Simulation summary

At the HSEsol level, spinel CdCr2O4 [Fd-3m] shows a cell volume per atom of 11.1 A^3/atom. When CdCr2O4 (Fd-3m) is measured, the volume is 11.34 Å³/atom (diffraction). According to r²SCAN+D4, monoclinic InNbO4 has a cell volume per atom of 12.0 A^3/atom. In the lab, it shows a volume of 11.96 Å³/atom (diffraction).